We ran PBEsol on Cu2 I6 La1 Na1 (R-3) and found that its volume per atom is 37.3 Å3/atom.

When Cd2 S1 Sn2 Te3 (P4mm) is calculated with PBEsol, the volume per atom is 27.5 Å3/atom.

When Ta2MnFeIr2Al2 (P-4m2) is calculated with LDA, the volume per atom is 13.6 Å3/atom.

We ran r2SCAN on Ag1 Ga1 Se3 Zn1 (Cm) (uniaxial strain ε = +1% along [010]) and found that its volume per atom is 24.3 Å3/atom.

When B8 BeTe (P = 10 GPa) is calculated with r2SCAN, the volume per atom is 17.3 Å3/atom.

When Sn2SSe (Pmc21) is calculated with r²SCAN+rVV10, the volume per atom is 26.0 Å3/atom.

When WNi8 (I4/mmm) (-1.2% uniaxial strain along [100]) is calculated with PET-OMat-S (machine-learned potential), the volume per atom is 11.2 Å3/atom.

When C16 F8 I2 (P2₁/c) (P = 6 GPa) is calculated with rVV10, the volume per atom is 12.2 Å3/atom. In experiments on C16 F8 I2 (P21/c) at ambient pressure, the volume is 15.33 Å³/atom (123 K, diffraction).